DFT results

Cs1 Sc1 Te2 [Ama2] (on the lattice of CsAlTe2) was studied in r²SCAN, where its calculated smallest direct gap equals 1.644 eV.

Within MACE-MPA-0 (machine-learned potential), Ba1 Cr1 O6 P1 [P312] is found to have a bulk modulus of 105 GPa.

Within HSE06+D3, C1 O2 [P42/mnm] (at 8 GPa) (remark: doubtful: two programs disagree under rev-vdW-DF2) is found to have a calculated smallest direct gap of 9.134 eV.

I2Br [C2] (-0.5% uniaxial strain along [100]) was studied in GLLB-SC (remark: doubtful), where its hole mass (harmonic mean over directions) equals 1.023 m_e.

Within EAM (force field), β-PtZr is found to have a volume of 20 Å³/atom. In experiments on it, the volume is 18.13 Å³/atom (diffraction).

Within r²SCAN, Ga1 Pt2 Sc3 [Immm] (+1% biaxial strain in the (010) plane) is found to have a lattice constant a of 3.588 Å, a lattice constant b of 4.275 Å, a lattice constant c of 14.82 Å, a density of 8.687 g/cm³, a mean distance to the nearest neighbour of 2.739 Å and a shortest distance from Ga to its first shell of neighbours of 2.791 Å.

Within GFN1-xTB (tight binding), Al5GaNP3As2 [Pm] is found to have a volume of 20 Å³/atom.

Within GGA-PBEsol, ordered Ga0.2Al0.8P0.2As0.8 [R3m] (on the lattice of InAl4PAs4) is found to have a calculated band gap of 1.1 eV.

C14H12O8S4 [P-1] (at 4.5 GPa) was studied in rVV10, where its volume equals 9 Å³/atom. When C14H12O8S4 (P-1) at ambient pressure is measured, the volume is 11.43 Å³/atom (100 K, diffraction).

Sn2CrTe2F2 [P-4m2] (+4.5% biaxial strain in the (001) plane) was studied in PET-OMat-S (machine-learned potential) (remark: not the ground state), where its volume equals 25 Å³/atom.

Re1 V1 [R-3m] was studied in r²SCAN, where its volume equals 14 Å³/atom.

Al3BNP3 [Cm] (+1% biaxial strain in the (010) plane) was studied in r²SCAN, where its volume equals 16 Å³/atom.

CuHg2GaSe3S [Cc] was studied in MACE-MPA-0 (machine-learned potential), where its bulk modulus equals 48 GPa.

Na5NpO6 [C2/m] (+2.25% biaxial strain in the (100) plane) was studied in PBEsol+D3(BJ)+SOC, where its energy relative to the unstrained cell equals 4.951 meV/atom and its mean in-plane stress, positive in tension equals 2.783 GPa.

Within SevenNet-l3i5+D3(BJ) (machine-learned potential), Hf2TeSeH2Br2 [Pm] is found to have a lowest optical phonon at the zone centre (negative if imaginary) of 74.20 cm⁻¹.

Pd2InPb3 [Fmm2] was studied in optPBE-vdW, where its volume equals 24 Å³/atom.